DFT (r2SCAN) gives ScAlCO in P6₃mc a V/N of 11.6 Å3/atom. When ScAlCO (R-3m) is measured, the volume is 11.55 Å³/atom (293 K, diffraction).

DFT (PBEsol) gives the (0001) surface of TiMnGe in P-62m (no spin) a surface energy σ of 2.71 J/m².

hybrid DFT (HSE06) predicts that Be₄P₂S in P4₂/nmc has a calculated E_g^dir of 1.46 eV.

r2SCAN+rVV10 gives In₂V₂Te₅ in P6₃/mmc a largest atom-resolved magnetic moment of 2.53 μB, a magnetic polarization J of 0.00 T and an energy change from FM to the most stable non-FM ordering of -82 meV per magnetic atom.

r2SCAN+U predicts that CsFeO₂ in P4₂/ncm has a calculated density of 4.57 g/cc and a decomposition energy (negative if stable) of 98 meV/atom.

DFT (r2SCAN) gives Ta₂VN₅ in Pbca a net spin moment of 0.00 μ_B/atom.

DFT (r2SCAN) gives CaSiAs₂ in I-42d a formation energy from the elements of -0.70 eV per atom.

hybrid DFT (HSE06) predicts that Na₂Mg₆(CO₃)₇ in P-3 has a calculated E_g^dir of 7.16 eV, a calculated density of 2.93 g/cc and a decomposition energy (negative if stable) of 11 meV/atom.

DFT (r2SCAN) predicts that Y3InN4 in P2/c has a calculated density of 6.41 g/cc, a decomposition energy (negative if stable) of 55 meV/atom and an atomization energy per atom of 5.68 eV per atom.

DFT (r2SCAN) gives SrFeAsO in P2₁/m a calculated density of 5.72 g/cc, a decomposition energy (negative if stable) of 95 meV/atom, an atomization energy per atom of 4.50 eV per atom and an electronic density of states at the Fermi level N(E_F) of 0.23 per eV per atom.

r2SCAN+rVV10 predicts that Hg₂OS in P2₁/c has a calculated density of 9.02 g/cc, a decomposition energy (negative if stable) of 4 meV/atom and an atomization energy per atom of 2.41 eV per atom.

DFT (r2SCAN) gives PbGeF₆ in R-3 a V/N of 14.8 Å3/atom.

r2SCAN+rVV10 gives GaGeCO₆ in P2₁/c a formation energy from the elements of -1.59 eV per atom.

optB86b-vdW gives Ba₅Sb₂Te₄ in R-3m a net spin moment of 0.00 μ_B/atom.

hybrid DFT (HSE06) gives gallium orthoniobate (GaNbO₄) in C2/m a calculated E_g^dir of 5.41 eV and a bandgap calculated with spin–orbit coupling (SOC) of 5.12 eV.

DFT (r2SCAN) predicts that β-LiAsSe₂ has a net spin moment of 0.00 μ_B/atom.

r2SCAN+rVV10 predicts that NiAuNO₅ in P1 has a calculated density of 5.70 g/cc, a decomposition energy (negative if stable) of 73 meV/atom, an atomization energy per atom of 3.94 eV per atom and an electronic density of states at the Fermi level N(E_F) of 0.13 per eV per atom.

r2SCAN+rVV10 gives C₁₃H₂ in P-1 a calculated E_g^dir of 0.21 eV.

DFT (r2SCAN) gives Zr₂Ta₄Ge₅ in Ibam (without spin polarization) a V/N of 17.2 Å3/atom.

DFT (r2SCAN) gives the (001) facet of YPd₁₅Sn₄ in P4/mmm a surface energy σ of 1.50 J/m².

r2SCAN+rVV10 predicts that NaMg2AlS4 in I-4 has a modulus of elasticity in shear of 18 GPa and a Young's modulus of 48 GPa.

DFT (r2SCAN) predicts that AlMo₄N₅ in Pm has a calculated density of 8.24 g/cc, a decomposition energy (negative if stable) of 73 meV/atom, an atomization energy per atom of 5.70 eV per atom and an electronic density of states at the Fermi level N(E_F) of 0.30 per eV per atom.

DFT (r2SCAN) gives the (011) surface of Na2SrSn in Pmmn an IP of 2.43 eV.

DFT (r2SCAN) predicts that AuHfO₃ in Pmmm has an electronic density of states at the Fermi level N(E_F) of 0.188 per eV per atom.